Calculated properties

| formula | space group | case | functional | remark | calculated band gap [eV] | experimental value |
|---|---|---|---|---|---|---|
| In5AsP3Sb | P1 | - | HSE | - | 0.86 | - |
| BaCuO4 | P-1 | - | SCAN | - | 1.10 | - |
| WMoC | P-3m1 | - | r²SCAN | - | 0.00 | - |
| ordered Zr0.5Ti0.5Si2 | P-1 | - | GGA-PBEsol | - | 0.00 | - |
| In2Al3As3Sb2 | I-4m2 | - | HSE | - | 1.33 | - |
| MgSc2In | C2/m | - | HSE | - | 0.00 | - |
| scandium bromide (ScBr3) | R-3 | 2D sheet, 3-layer | HSE06+D3 | doubtful: the cell may not be fully relaxed | 4.45 | bulk ScBr3 (R-3): optical gap 3.5 eV (p to d band edge, approximate, optical absorption) |
| CuInSn | P4_2/mmc | - | HSE12 | - | 0.00 | - |
| (1 0 0) InGa2Al3P6 surface | C2 | thickness t = 17.6 Å | HSE | - | 1.85 | - |
| TaPt2Pd | Pmmn | - | HISS | - | 0.00 | - |
| (0 0 1) Hf4NO surface | P2_1/c | thickness t = 14.0 Å | HISS | - | 0.00 | - |
| Mg4HgSeTe4 | I-4 | - | HSE | - | 2.47 | - |
| (1 1 0) Ca3AgIn2 surface | P4/mmm | thickness t = 7.8 Å | r2SCAN+SOC | - | 0.00 | - |
| Ti2Ni2InSb | I-42d | - | GGA-PBEsol | - | 0.46 | - |
| tungsten dioxide (WO2) | Fm-3m | (1 1 0)-oriented surface, thickness t = 3.5 Å | GGA-PBEsol | - | 0.00 | - |
| V3AsN | Cmcm | - | r2SCAN+D3(BJ)-ATM | - | 0.00 | band gap 0 eV (filled Re3B type, a metal, no gap) |
| (11-20) GaAlSe3 surface | R3c | thickness t = 9.7 Å | GW (G0W0 from r2SCAN) | doubtful: the cells may differ in a second way, such as a distortion that only some of them made, so their differences needn't come from the stated change | 3.07 | - |
| rubidium hydrosulfide (RbHS) | Cmcm | (1 0 0)-oriented surface, thickness t = 7.3 Å | MS1 | - | 3.43 | - |
| ordered HfS1.5Te0.5 | C2/m | 2D sheet, 2-layer | HSE06+D3 | - | 0.56 | - |
| In6NP4As | R3 | - | B3PW91 | - | 0.83 | - |
| (0 0 1) Sc2As surface | P4/nmm | thickness t = 14.8 Å | HISS+SOC | - | 0.00 | - |
| (1 1 0) Ti6C3N2 surface | C2/m | thickness t = 4.3 Å | r²SCAN | - | 0.00 | - |
| Nb2WSi4Ge2 | C2 | - | PBEsol+DMFT | - | 0.00 | - |
| Li2AlBSe4 | C2 | - | HSE | - | 3.50 | - |
| (1 0 1) Sc5Ru4Pt surface | P4/mmm | thickness t = 6.2 Å | HSEsol | - | 0.00 | - |
| (0 0 1) Ag4Cu surface | Cmcm | thickness t = 8.0 Å | GGA-PBEsol | - | 0.00 | - |
| ordered PbSe0.5Te0.5 | P4/nmm | - | LDA | - | 0.41 | PbSe0.5Te0.5 (alloy, Fm-3m): band gap 0.3 eV (300 K, optical gap) |
| (10-11) Ti6Ni7 surface | R-3m | thickness t = 12.1 Å | GGA-PBEsol | - | 0.00 | - |
| ScMo2AlIn3 | Fmm2 | - | HSE | - | 0.00 | - |
| SrNiF4 | - | (010)-oriented film, ~7 Å thick, indexed on the ordered crystal's axes, outermost F replaced by Cl | HSE | - | 4.84 | - |
| (0 0 1) orthorhombic LuGaO3 surface | - | thickness t = 10.3 Å | GGA-PBEsol | - | 2.63 | - |
| (1 1 0) SrCa2Au surface | P4mm | thickness t = 8.0 Å | LDA | - | 0.00 | - |